(110) tetragonal CoPtNi3Al3 surface in P4mm, tetragonal, d_slab = 8.0 Å
functional: HSE06
computed bandgap energy: 0.00 eV

LiInSe2 in R-3m, (10-10) surface, 5.6 Å film
functional: HSE06
computed bandgap energy: 1.45 eV
measured: bulk LiInSe2 (Pna21): band gap = 2.8 eV (295 K, optical absorption)

(11-20) trigonal TlCrVI6 surface in P312, trigonal, d_slab = 14.2 Å
functional: HISS
computed bandgap energy: 1.63 eV

monoclinic ScVAsPO8 in Cm, monoclinic
functional: HSE06
computed bandgap energy: 3.37 eV

orthorhombic WMoS4 in Cmm2, orthorhombic, two-dimensional crystal, 3L
functional: rVV10
computed bandgap energy: 1.05 eV
measured: WMoS4 (alloy, P63/mmc): band gap = 2.2 eV (1 layer, 300 K, scanning tunnelling spectroscopy)

tetragonal Cs2ThI2Br4 in I4/mmm, tetragonal
functional: DSH
computed bandgap energy: 6.08 eV

(001) tetragonal VW surface in P4/nmm, tetragonal, d_slab = 12.2 Å
functional: HSE06
computed bandgap energy: 0.00 eV

Ti2Pd2Ag in P4/mbm, (100) surface, 7.4 Å film
functional: HSE06
computed bandgap energy: 0.00 eV

(010) orthorhombic SmSeO3Cl surface in Pnma, orthorhombic, d_slab = 3.6 Å
functional: HSE06
computed bandgap energy: 3.39 eV

trigonal ScInCr2O8 in P-3m1, trigonal
functional: HSE06
computed bandgap energy: 3.02 eV

orthorhombic Zr6Zn5In in Immm, orthorhombic
functional: HSEsol
computed bandgap energy: 0.00 eV

(110) cubic Cs2KRhCl6 surface in Fm-3m, cubic, d_slab = 14.9 Å
functional: r²SCAN
computed bandgap energy: 1.68 eV